Simulation summary

r²SCAN+rVV10 predicts that CaGeN [P4/nmm, No. 129] has an average volume per atom of 15.7 Å3/atom.
r²SCAN+U gives GaV2O4 [I4_1/amd, No. 141] an average volume per atom of 10.5 Å3/atom.
r²SCAN predicts that kyawthuite (bismuth antimonate) [C2/c, No. 15] has an average volume per atom of 13.1 Å3/atom. Measurements on it find a volume of 12.86 Å³/atom (293 K, diffraction).
r²SCAN gives Fe3Ir5 [Cmmm, No. 65] an average volume per atom of 13.6 Å3/atom.
r²SCAN gives half-Heusler MgPtSb an average volume per atom of 20.8 Å3/atom.
r²SCAN+U gives V3O6(AsO4) [P-4] an average volume per atom of 12.3 Å3/atom.
r²SCAN predicts that K3BAs2 [C2/c, No. 15] has an average volume per atom of 31.1 Å3/atom.
r²SCAN predicts that Sr2PtO3 [Immm] has an average volume per atom of 15.2 Å3/atom.
r²SCAN gives Ca3RuO6 [P2_1/c, No. 14] an average volume per atom of 12.6 Å3/atom.
r²SCAN predicts that SmPt2Si2 [P4/nmm, No. 129] has an average volume per atom of 17.5 Å3/atom.
r²SCAN gives MnFe4Ga [P-1] an average volume per atom of 12.5 Å3/atom.
r²SCAN predicts that melilite Sr2CoGe2O7 has an average volume per atom of 14.8 Å3/atom. When it is measured, the volume is 14.81 Å³/atom (diffraction).